Calculated properties

LAK run on BiSbSe2 [P3m1, no. 156] (remark: doubtful: it includes the strain energy of another functional's geometry) finished: formation energy = -0.1 eV per atom
r²SCAN run on Li6Cr2MnF18 [P-3m1] finished: largest spin moment on one atom = 2.840 μB
PBE run on Zn3S2Se [P3m1, no. 156], +1.5% equibiaxial strain in (0001) finished: volume = 22 Å³ per atom
PBE run on WC-type MoP, -1.5% equibiaxial strain in (0001) finished: density of states within about 0.2 eV of the Fermi level = 0.374 states/eV per atom, mean Fermi velocity = 6.411 10⁵ m/s, energy relative to the unstrained cell = 8.123 meV/atom, mean in-plane stress, positive in tension = -5.893 GPa
PBE run on CTiO4 [F-43m, no. 216] finished: bulk modulus = 132 GPa
PBE+D3(BJ) run on BiSbSTe2 [R3m, no. 160], -1.2% equibiaxial strain in (0001) finished: strain normal to the (0001) plane = 1.255 %
r²SCAN run on PdAu3 [I4/mmm, no. 139], [001] axis strained uniaxially by +1.5% finished: density of states within about 0.2 eV of the Fermi level = 0.306 states/eV per atom, mean Fermi velocity = 9.694 10⁵ m/s, energy relative to the unstrained cell = 0.447 meV/atom, uniaxial stress, positive in tension = 0.563 GPa
PET-OMat-S (machine-learned potential) run on TiTa2NbO8 [Cmm2, no. 35] (remark: without LO-TO splitting) finished: highest zone-center phonon frequency = 708 cm⁻¹
GFN1-xTB (tight binding) run on GeSi2 [P-3m1, no. 164], (0001)-plane biaxial strain: +2%, cell clamped out of plane finished: hole mass (harmonic mean over directions) = 0.313 m_e, energy relative to the unstrained cell = 10.20 meV/atom, mean in-plane stress, positive in tension = 3.374 GPa
PBEsol run on PtCu [P4/mmm, no. 123], under an applied pressure of 12 GPa finished: density of states within about 0.2 eV of the Fermi level = 0.872 states/eV per atom, mean Fermi velocity = 4.073 10⁵ m/s
PBEsol run on ZnCr2O4 [Fd-3m, no. 227], AFM stacking of FM (001) layers finished: lattice constant a = 8.266 Å, density = 5.489 g/cm³, mean distance to the nearest neighbour = 1.958 Å [measured: ZnCr2O4 (Fd-3m): density = 5290 kg/m³; ZnCr2O4 (zincochromite, spinel type, Fd-3m): a = 8.352 Å]
PBE+U run on CsCrF4 [P-62m, no. 189] finished: lattice constant a = 9.834 Å, lattice constant c = 3.966 Å [measured: a = 9.65, c = 3.857 Å (293 K, diffraction)]